Simulation summary

- trigonal PtS$_{2}$ (P$\bar{3}$m1), two-dimensional (2D) nanosheet, 3-layer-thick film: HSEsol calculated electronic band gap 1.06 eV [expt.: PtS2 (1T layered, P-3m1): band gap 1.03 eV (few layers, film, 3.8 nm, 77 K, STS)]
- monoclinic Sn$_{3}$Si$_{2}$GeC$_{6}$ (Cm): SCAN calculated electronic band gap 1.29 eV
- tetragonal Fe$_{2}$PCl (P4mm): rev-vdW-DF2 (remark: doubtful) calculated electronic band gap 0.00 eV
- TaNb2N3 (R32), (10-10) surface, 8.8 Å film: rev-vdW-DF2 calculated electronic band gap 0.00 eV
- stibnite Sb$_{2}$S$_{3}$, two-dimensional (2D) nanosheet, 3-layer-thick film: DFT-LDA calculated electronic band gap 1.13 eV [expt.: bulk Sb2S3 (Pnma): band gap 1.62 eV]
- Mg2CdO3 (Immm), (010) surface, 4.5 Å film: GGA-PBE calculated electronic band gap 1.66 eV
- GeBiSbTe4 (R3m, #160): TPSS calculated electronic band gap 0.54 eV [expt.: GeBiSbTe4 (trigonal, R-3m): band gap 0.2 eV]
- rhombohedral Zn$_{5}$S$_{2}$Se$_{2}$Te (R3m), (11$\bar{2}$0) surface, t$_{film}$ = 8.1 Å: GGA-PBE calculated electronic band gap 1.83 eV